According to DFT-LDA, Co<sub>3</sub>Mo (No. 139) (using the MoPt<sub>3</sub> cell parameters) has a density of states N(E) averaged over approximately E<sub>F</sub> ± 0.2 eV of 1.502 states/eV per atom, an average electron speed at the Fermi level of 2.089 10⁵ m/s, a spin polarisation near the Fermi level of -43.05 % and a maximum site-projected spin moment of 1.253 μ_B.
According to HSE06 hybrid DFT, Ag2CuAl3 (Pm) has a density of states N(E) averaged over approximately E<sub>F</sub> ± 0.2 eV of 0.242 states/eV per atom.
According to DFT-LDA, In (I4/mmm) (+1% uniaxial strain along [001]) has a density of states N(E) averaged over approximately E<sub>F</sub> ± 0.2 eV of 0.435 states/eV per atom, an average electron speed at the Fermi level of 14.99 10⁵ m/s, an intraband plasma frequency ω<sub>p</sub> (isotropic average) of 10.19 eV, an ω<sub>p</sub> (basal plane) of 10.13 eV, a free-carrier plasma energy in the c direction of 10.30 eV and a direction-averaged resistivity scaling figure of merit (ρ<sub>0λ</sub>) of 7.588 10⁻¹⁶ Ω m². In experiments on unstrained In (I4/mmm), the plasma energy is 10.9 eV (unrestricted Drude plus two-Lorentz fit).
According to SCAN, Ba2GaAl (R3m) (remark: doubtful) has a density of states N(E) averaged over approximately E<sub>F</sub> ± 0.2 eV of 0.490 states/eV per atom and an average electron speed at the Fermi level of 2.587 10⁵ m/s.
At the HSE06 hybrid DFT level, CdLi<sub>2</sub>Mg (No. 225) shows a density of states N(E) averaged over approximately E<sub>F</sub> ± 0.2 eV of 0.319 states/eV per atom and an average electron speed at the Fermi level of 11.04 10⁵ m/s.
According to MS2, Ca<sub>4</sub>CuZn (No. 123) (using the Ca<sub>4</sub>AuZn cell parameters) has a density of states N(E) averaged over approximately E<sub>F</sub> ± 0.2 eV of 0.929 states/eV per atom.
At the OFR2 level, Al<sub>3</sub>Mg (No. 139) (using the VAl<sub>3</sub> cell parameters) shows a density of states N(E) averaged over approximately E<sub>F</sub> ± 0.2 eV of 0.342 states/eV per atom and an average electron speed at the Fermi level of 12.65 10⁵ m/s.
At the DFT (PBEsol) level, Y2ZnNi3 (R-3m) shows a density of states N(E) averaged over approximately E<sub>F</sub> ± 0.2 eV of 0.690 states/eV per atom, a Voigt–Reuss–Hill shear modulus of 44.03 GPa, an isotropic Young's modulus in the Voigt–Reuss–Hill (VRH) scheme of 117.4 GPa, a C<sub>11</sub> of 197.2 GPa, a C<sub>12</sub> of 61.73 GPa and a C<sub>13</sub> of 88.98 GPa.
According to HSE06 hybrid DFT, AgCu<sub>2</sub>Sn (No. 40) has a density of states N(E) averaged over approximately E<sub>F</sub> ± 0.2 eV of 0.231 states/eV per atom.
At the HISS level, Nb<sub>2</sub>PdSe<sub>6</sub> (No. 12) shows a density of states N(E) averaged over approximately E<sub>F</sub> ± 0.2 eV of 0.141 states/eV per atom.
At the HSE06 hybrid DFT level, AgCSc<sub>2</sub> (No. 166) shows a density of states N(E) averaged over approximately E<sub>F</sub> ± 0.2 eV of 0.858 states/eV per atom and an average electron speed at the Fermi level of 2.988 10⁵ m/s.
At the r2SCAN meta-GGA level, CoCu<sub>2</sub>Ni<sub>3</sub> (No. 156) shows a density of states N(E) averaged over approximately E<sub>F</sub> ± 0.2 eV of 0.851 states/eV per atom, a spin polarisation near the Fermi level of -64.64 % and a maximum site-projected spin moment of 1.976 μ_B.